First-principles data

Calculations on tetragonal ordered ZrTe0.75Se0.25 [I4mm] with HSE06+D3(BJ) yield an atomic volume of 21.9 Å^3/atom. With r2SCAN+rVV10, we obtain for orthorhombic germanium(II) selenide (uniaxial [010] strain of +0.5%) (remark: without LO-TO splitting) a top zone-centre optical mode of 235 cm-1. In the lab, unstrained GeSe (gamma, hexagonal layered, P63mc) shows a highest zone-centre phonon of 269 cm⁻¹ (Raman spectroscopy). Calculations on half-Heusler TiIrSb with DFT-PBEsol yield an electron effective mass of 0.63 mₑ. Calculations on rhombohedral ordered CdSe0.5Te0.5 [R-3m] with DFT-PBEsol yield a density of states within about 0.2 eV of the Fermi energy of 0.325 states/eV per atom and an average band velocity magnitude at EF of 4.824 10⁵ m/s. With r2SCAN-L, we obtain for trigonal ZrSn2Se4Te2 [P3m1] (-0.75% (0001) biaxial strain) a calculated Eg of 0.00 eV. With DFT-r2SCAN, we obtain for tetragonal Fe2CoNiPd4P4 [I-42m] an atomic volume of 12.5 Å^3/atom. Calculations on orthorhombic ordered Mg0.25Zn0.75S [Amm2] with LAK yield a calculated minimum vertical band gap of 3.358 eV. In experiments on Mg0.25Zn0.75S (alloy, P63mc), the band gap is 3.95 eV (film, 300 K, optical transmission). With DFT-HSE06, we obtain for cubic ordered Mg0.5Zn0.5KF3 [Fm-3m] (remark: doubtful) a directionally averaged hole effective mass (harmonic mean) of 4.670 mₑ.